Computed values

Crystal & Symmetry & Theory & Remark & Result & observed \\
\hline
CaCu2Si & R-3m & DFT (LDA) & without LO-TO splitting & maximum zone-center phonon frequency (no LO-TO splitting) 364 1/cm & - \\
In2TeSe & Cm & HSE06+D3(BJ) & - & calculated largest energy gap near the Fermi level 1.214 eV; calculated ε(lowest unoccupied) − ε(highest occupied) 1.214 eV & - \\
RuNiCu2 & R3m & SevenNet-0 (machine-learned potential) & - & C44 39.75 GPa; Poisson's ratio ν$_{H}$ in the Hill approximation 0.395; polycrystalline P-wave velocity 4.749 km/s; polycrystalline shear wave velocity 1.975 km/s; elastic-constant Debye temperature T$_{D}$ 288.7 K & - \\
rhombohedral chromium(III) chloride & - & DFT (r2SCAN) & - & magnetization M 0.8 μB per atom & saturation moment per atom = 0.75 μB (rhombohedral low-temperature phase, in a saturating field, 2 K, magnetization) \\